First-principles data

## CsKTe3 (space group Cmc21), (110) surface, 6.9 Å film
PW91 results
ionization potential: 4.17 eV

## Ba1 F4 Sn1, neutral Sn-site vacancy in a sheet, 24-site supercell
HSE06@PBE results
ionization potential: 6.17 eV

## Al1 Cu2 O4 Sc1 (space group C2/m), (010) facet, film 7.6 angstroms in thickness
PBEsol results
ionization potential: 4.33 eV

## scheelite-type CaZnF₄, (001) facet, film 8.2 angstroms in thickness
LDA results
ionization potential: 8.52 eV

## Bi1 Sb1 Se1 Te2 (space group C2/m), two-dimensional (2D) nanosheet, 2-layer
PBE+D3(BJ) results
ionization potential: 4.91 eV

## In4TeSe2S (space group Cm), sheet, 2 layers
PBE results
remark: doubtful
ionization potential: 5.09 eV

## InAgTe2 (space group P-421m), (100) surface, 11.0 Å film
r2SCAN+D3(BJ) results
ionization potential: 5.32 eV

## Sc4AlInN6 (space group C2/m), (010) surface, 9.4 Å film
PBEsol results
ionization potential: 3.57 eV

## rutile HfO₂ (space group P4₂/mnm), (001) facet, film 8.0 angstroms in thickness
LDA results
ionization potential: 5.55 eV

## Ge2 S1 Se1 (space group P2₁/m), two-dimensional (2D) nanosheet, 2-layer
PBE results
ionization potential: 4.64 eV
expt.: Ge2 S1 Se1 (alloy, Pnma): ionisation energy = 5.6 eV (XPS)

## SnGeSe2, sheet
r2SCAN results
remark: doubtful
ionization potential: 4.24 eV

## B1 CdO, (001) facet, film 14.1 angstroms in thickness
r2SCAN results
ionization potential: 4.98 eV